compound	symmetry	case	functional	remark	result	lab value
BeCdHgS3	P3m1	-	PBEsol	-	hole eff. mass (directional harmonic avg.) 0.321 m_e; shear modulus (VRH average) 19.77 GPa; VRH-averaged elastic modulus E 53.90 GPa; elastic constant C11 82.52 GPa; elastic constant C12 48.68 GPa	-
In2Ge2S7	Fd-3m	8 GPa	r2SCAN	-	average volume per atom 19 A^3/atom	-
TaCl3Br	C2/m	-	evGW0@r²SCAN	-	calculated band gap E_g 2.9 eV	-
ScInAl2N4	Cmmm	-	MACE-MPA-0 (machine-learned potential)	without LO-TO splitting	highest phonon wavenumber at q = 0 (without LO–TO splitting) 688 1/cm	-
Sr2GaSiN	P21/m	-	MS2	doubtful: it includes the strain energy of another functional's geometry	formation energy from the elements -0.6 eV/atom	-
tetragonal scheelite bismuth vanadate	-	-	HSE06	-	effective mass of electrons 1.07 m_e	-
InHfZr2N4	P2/m	-	PBEsol	-	lowest optical-branch frequency at the BZ center (negative for an imaginary mode) 99.11 1/cm	-
carbon dioxide-III	-	2 GPa	rev-vdW-DF2	without LO-TO splitting	highest phonon wavenumber at q = 0 (without LO–TO splitting) 2359 1/cm	CO2 (alpha-CO2 (cubic), Pa-3): highest zone-centre phonon 2344 cm⁻¹ (film, 65 K, infrared transmission spectroscopy)
Ta5VCo10	Immm	+3% biaxial strain in the (001) plane, other dimensions held	PBEsol	-	average nearest-neighbor distance 2.497 Å; minimum first-shell coordination distance d_min of V 2.440 Å; d_max from V to its first coordination shell 2.581 Å	-
Rh3IrAl4	P4/mmm	(110) plane strained biaxially by +1%	HSE06	-	calculated band gap E_g 0.0 eV	-
HfZr2Ag	P4/mmm	-	PET-MAD-S 1.6 (machine-learned potential)	-	elastic constant C44 63.55 GPa; Voigt-Reuss-Hill Poisson ratio ν_VRH 0.327; v_L (polycrystal) 3.873 km s⁻¹; speed of sound (shear waves, polycrystal) 1.962 km s⁻¹; θ_D from the mean sound velocity 234.9 K	-
BaIn6Si2	P4/mmm	on the lattice of BaIn6Al2	optPBE-vdW	-	calculated band gap E_g 0.0 eV	-
TiMoNiRu5	Pmm2	-	r²SCAN-L	doubtful: it includes the strain energy of another functional's geometry	formation energy from the elements -0.1 eV/atom	-
La2Cu2Au3	C2/m	at the lattice parameters of La2Pd2Au3	r2SCAN	-	calculated band gap E_g 0.0 eV	-
LaRuVSi2	I-4m2	-	TPSS	doubtful: it includes the strain energy of another functional's geometry	formation energy from the elements -0.6 eV/atom	-
Fe3Mo	Pm-3n	at the lattice parameters of CrFe3	PBEsol	-	compression modulus 336 GPa	-